## ordered PbCd0.5Zn0.5Se2 (space group Pm, monoclinic)
PBEsol results
cell volume per atom: 30.4 Å³ per atom

## Sr2FeZnO6 (space group Fm-3m), at 9 GPa
r2SCAN+SOC results
average DOS within approximately ±0.2 eV of the Fermi level: 0.421 states/eV per atom
largest local magnetic moment (spin contribution): 2.454 Bohr magnetons
maximum absolute site-resolved orbital moment m_orb: 0.003 Bohr magnetons

## NpNi2Si2 (space group I4/mmm, tetragonal)
PBEsol+SOC results
calculated energy gap: 0.00 eV

## LuNiGa5 (space group P4/mmm, tetragonal), biaxial ε_∥ = +3%, (001) plane
HSE06 results
calculated energy gap: 0.00 eV

## TiNiGe (space group P-6m2, hexagonal), using the TiIrGe cell parameters
HSE06 results
calculated energy gap: 0.00 eV

## Sn2Cu5S7 (space group C2, monoclinic), biaxial ε_∥ = +2.4%, (100) plane
WC results
cell volume per atom: 19.7 Å³ per atom
experiment: unstrained Sn2Cu5S7 (C2): volume = 19.59 Å³/atom (293 K, diffraction)

## Hf3Ti3CoSb2 (space group P-62m, hexagonal)
rSCAN results
calculated energy gap: 0.00 eV

## Ca4Hf3RuO12 (space group P4/mmm, tetragonal)
SevenNet-0 (machine-learned potential) results
lowest Γ-point phonon frequency excluding acoustic modes (imaginary reported as negative): -145.7 1/cm